Computed values

| Formula | Space group | System | Theory | Remark | Result | experiment |
|---|---|---|---|---|---|---|
| InSc2N3 | I4/mmm | +1.5% (001) biaxial strain | SCAN | - | energy relative to the unstrained cell 5.505 meV/atom; mean in-plane stress, positive in tension 5.557 GPa | - |
| beta-TaNO | P21/c | +2% (001) biaxial strain | DFT-r2SCAN | - | volume 10.9 Å³ per atom | unstrained TaNO (P21/c): volume 10.76 Å³/atom (diffraction) |
| GaMg2CsSe4 | I-42m | - | DFT-r2SCAN | - | hole mass (harmonic mean over directions) 0.803 m_e | - |
| TiPtHg | P4/nmm | on the lattice of TiPtAu | HSE12s | - | calculated band gap 0.00 eV | - |
| Nb7Ge | Pm-3 | - | DFT-r2SCAN | - | volume 17.7 Å³ per atom | - |
| Mg4Sr3Ba | Im-3m | - | DFT-HSE06 | - | density of states within about 0.4 eV of the Fermi level 0.805 states/eV per atom; shear modulus (Hill average) 13.65 GPa; Young's modulus (Hill average) 32.94 GPa; highest zone-centre vibration of the computed cell 166.2 cm⁻¹; energy of mixing from BaMg and SrMg in the Pmma structure 9.571 meV/atom; Poisson's ratio (Hill average) 0.206 | - |
| Pt10RhIr | C2/m | +4.5% (001) biaxial strain | HSE12 | - | volume 15.1 Å³ per atom | - |
| K2Te | Fm-3m | - | DFT (LDA) | - | volume 41.1 Å³ per atom | volume 45.15 Å³/atom (diffraction) |
| AlWNb | Imma | - | DFT-HSE06 | - | formation energy -0.13 eV per atom | - |
| RbPSe3 | Immm | constrained to the RbPS3 lattice | DFT (LDA) | - | calculated smallest direct gap 0.325 eV | - |
| B5N4As | Imm2 | - | N12 | doubtful: it relaxed to a cell whose proportions differ from the given one's by over 8% | calculated band gap 0.00 eV | - |
| InZnAgSeS2 | P1 | - | DFT-r2SCAN | - | mean distance from Se to its 4 nearest neighbours 2.588 Å | - |
| ScYLa2O8 | Cm | - | LC-ωPBE+SOC | - | calculated band gap 10.83 eV | - |
| ZnSr | Cmcm | - | SG4 | - | volume 30.5 Å³ per atom | - |
| Y2HfAs3 | P-3m1 | - | PET-OMAD-S (machine-learned potential) | - | elastic constant C44 83.50 GPa; Poisson's ratio (Hill average) 0.252; longitudinal speed of sound in a polycrystal 4.846 km/s; transverse speed of sound in a polycrystal 2.792 km/s; elastic Debye temperature 329.8 K | - |
| NbRu2Al | Fm-3m | +0.5% uniaxial strain along [111] | DFT-HSE06 | - | energy relative to the unstrained cell 0.417 meV/atom; uniaxial stress, positive in tension 1.847 GPa | - |
| TaMg3N3 | Cmcm | -2% (100) biaxial strain | DFT-r2SCAN | without LO-TO splitting | highest zone-center phonon 856 cm⁻¹ | - |
| B2 BaTe | - | - | DFT-PBEsol | - | volume 36.2 Å³ per atom | BaTe (Fm-3m): volume 42.62 Å³/atom (diffraction) |
| ReLi2Br5Cl | P1 | - | rVV10 | not the ground state | magnetic moment 0.33 μB per atom | - |
| Co4LuYb | I-4m2 | - | HISS | - | density of states within about 0.4 eV of the Fermi level 0.249 states/eV per atom; spin polarisation near the Fermi level -15.84 %; largest spin moment on one atom 1.818 μB | - |
| Ga8Sb7P | F-43m | - | PET-OMAD-S+D3(BJ) (machine-learned potential) | - | mean lattice thermal conductivity at 300 K 15.29 W/(m K); mean lattice thermal conductivity at 300 K with a single isotope of each element 15.51 W/(m K) | - |
| CrPt2Ni2 | C2/m | - | DFT-r2SCAN | not the ground state | density of states within about 0.2 eV of the Fermi level 1.134 states/eV per atom; spin polarisation near the Fermi level -3.42 %; largest spin moment on one atom 2.914 μB | - |
| LiIn2AsTe2 | I-4m2 | - | r2SCAN+D4 | - | lowest optical phonon at the zone centre (negative if imaginary) 42.04 cm⁻¹ | - |
| PtYGe | P63mc | - | MACE-MPA-0 (machine-learned potential) | - | bulk modulus 109 GPa | - |